DFT results

Calculations on double perovskite Ba2MnWO6 in Fm-3m with HSE06 hybrid DFT (remark: not the ground state) yield a net moment of 0.50 μB per atom.

With vdW-DF, we obtain for AuSrAs in No. 187 an elastic constant C33 of 83.86 GPa, an elastic constant C44 of 17.10 GPa, a Poisson's ratio (Hill average) of 0.291, a longitudinal speed of sound in a polycrystal of 3.384 km/s, a transverse speed of sound in a polycrystal of 1.837 km/s and an elastic Debye temperature of 202.9 K.

Calculations on Cd3S2Se in R3m with r²SCAN0 yield a calculated smallest direct gap of 2.679 eV.

With WC, we obtain for Sc6ZnS2 in P-62c a density of states within about 0.4 eV of the Fermi level of 1.123 states/eV per atom.

With r²SCAN+D3(BJ)-ATM+SOC, we obtain for HgIrS4 in No. 10 an energy of formation of -0.33 eV per atom.

In experiments on In3U (Pm-3m), the ordered moment is 1 μB (AuCu3 type, for U, neutron diffraction or Mössbauer). Calculations on In3U in No. 221 with GGA-PBEsol yield a density of states within about 0.4 eV of the Fermi level of 1.452 states/eV per atom, a shear modulus (Hill average) of 48.00 GPa, a Young's modulus (Hill average) of 119.9 GPa, a largest spin moment on one atom of 2.396 μB, a Poisson's ratio (Hill average) of 0.249 and a longitudinal speed of sound in a polycrystal of 3.747 km/s.

Calculations on Nb2VCr2N5 in No. 1 (P1 atomic arrangement) with r2SCAN meta-GGA (remark: doubtful: the cells may be in different spin or electronic states, so their differences needn't come from the stated change) yield a net moment of 0.50 μB per atom.

Experiment gives ZrFe2 (Fd-3m) a volume of 14.83 Å³/atom (diffraction). With GGA-PBEsol, we obtain for C15 ZrFe2 in Fd-3m a volume of 13.8 Å³ per atom.

Calculations on VFeCoPd in Pmmm with DFT-LDA (remark: doubtful) yield a net moment of 0.45 μB per atom.

Calculations on Al2InScN4 in No. 156 (uniaxial strain ∥ [0001]: -3%, transverse dimensions constant) with PBE0 yield a calculated smallest direct gap of 3.803 eV.

Calculations on RuIrNi3Al5 in P-1 (P-1 order with 33% unlike pairs) with GGA-PBEsol yield a density of states within about 0.4 eV of the Fermi level of 0.542 states/eV per atom and an energy relative to the Cm order of 1.001 meV/atom.

Calculations on InHf2N in No. 166 (uniaxial strain ε = +2% along [11-20]) with r2SCAN meta-GGA yield a density of states within about 0.2 eV of the Fermi level of 0.400 states/eV per atom, a mean Fermi velocity of 4.705 10⁵ m/s, an energy relative to the unstrained cell of 4.616 meV/atom and a uniaxial stress, positive in tension of 4.135 GPa.

With r2SCAN meta-GGA, we obtain for In3Au8Ag in No. 160 a calculated band gap of 0.00 eV.

Calculations on Cd6SSe3Te2 in P3m1 with GGA-PBEsol yield an energy of formation of -0.39 eV per atom.

Calculations on Nb2Ti in No. 194 with HSE06 hybrid DFT yield an energy of formation of 0.23 eV per atom.

Calculations on CrTi5 in No. 65 with r²SCAN+rVV10 yield a density of states within about 0.2 eV of the Fermi level of 1.117 states/eV per atom.

Calculations on NdS3 in No. 63 (at 0.5 GPa) with rev-vdW-DF2 yield a density of states within about 0.2 eV of the Fermi level of 0.677 states/eV per atom, a spin polarisation near the Fermi level of 73.97 % and a largest spin moment on one atom of 2.804 μB.

With GGA-PBEsol, we obtain for Ni5FeAs in No. 123 (remark: without LO-TO splitting) a top optical phonon of 304 cm⁻¹.

Calculations on SnZrTe10 in No. 38 (at 2 GPa) with r²SCAN+rVV10 yield a volume of 31.8 Å³ per atom.

Calculations on Al3Cu4 in No. 146 with r2SCAN meta-GGA yield a density of states within about 0.2 eV of the Fermi level of 0.239 states/eV per atom and an energy relative to the Immm structure of 33.03 meV/atom.

Calculations on PbSrBaF6 in No. 44 (uniaxial strain ∥ [100]: +2%, transverse dimensions constant) with GGA-PBEsol yield an energy relative to the unstrained cell of 1.583 meV/atom and a uniaxial stress, positive in tension of 1.969 GPa.

When Sb2Te3 (R-3m) is measured, the volume is 31.97 Å³/atom (302 K, diffraction). With r²SCAN+D3(BJ), we obtain for rhombohedral Sb2Te3 in No. 166 a volume of 32.7 Å³ per atom.

Calculations on RuCrP in No. 62 (at 5 GPa) with GGA-PBEsol (remark: doubtful: the gap is so narrow that the bands may be crossed or inverted) yield a calculated band gap of 0.02 eV.

Calculations on Ti4S2Se5Te in No. 156 with rev-vdW-DF2 yield a volume of 21.5 Å³ per atom.

Calculations on Al8NbTi3 in No. 8 (uniaxial strain ε = +2% along [010]) with r2SCAN meta-GGA yield a density of states within about 0.4 eV of the Fermi level of 0.407 states/eV per atom, an energy relative to the unstrained cell of 3.182 meV/atom and a uniaxial stress, positive in tension of 3.403 GPa.

Calculations on Ni2Pt2CoFe3 in No. 47 with optPBE-vdW yield a net moment of 1.47 μB per atom.

With r2SCAN meta-GGA, we obtain for BiSn2LaO6 in No. 148 (uniaxial strain ε = +1.5% along [11-20]) (remark: doubtful) a hole mass (harmonic mean over directions) of 1.514 m_e.

With HSEsol, we obtain for Fe2Co2Pd4As3P in Fmm2 a calculated band gap of 0.00 eV.

With r²SCAN+SOC, we obtain for Ni5Lu in No. 191 a net moment of 0.31 μB per atom.

Calculations on NbZn2In in P4/mmm (on the lattice of NbZn2Al) with GGA-PBEsol yield a density of states within about 0.2 eV of the Fermi level of 0.214 states/eV per atom, a mean Fermi velocity of 7.410 10⁵ m/s, a shear modulus (Hill average) of 103.5 GPa, a Young's modulus (Hill average) of 264.6 GPa, an elastic constant C11 of 321.7 GPa and an elastic constant C12 of 177.9 GPa.

Calculations on VNb5HfN7 in No. 107 with MACE-MPA-0 (machine-learned potential) yield a lowest optical phonon at the zone centre (negative if imaginary) of 45.03 cm⁻¹.

Calculations on MgCoIrSn in F-43m (on the lattice of MgRuIrSn) with PBEsol+DMFT yield a largest lasting moment of a d shell in the paramagnet of 0.543 μB, a largest instantaneous moment of a d shell of 1.437 μB and a mass enhancement of the quasiparticles of 2.024.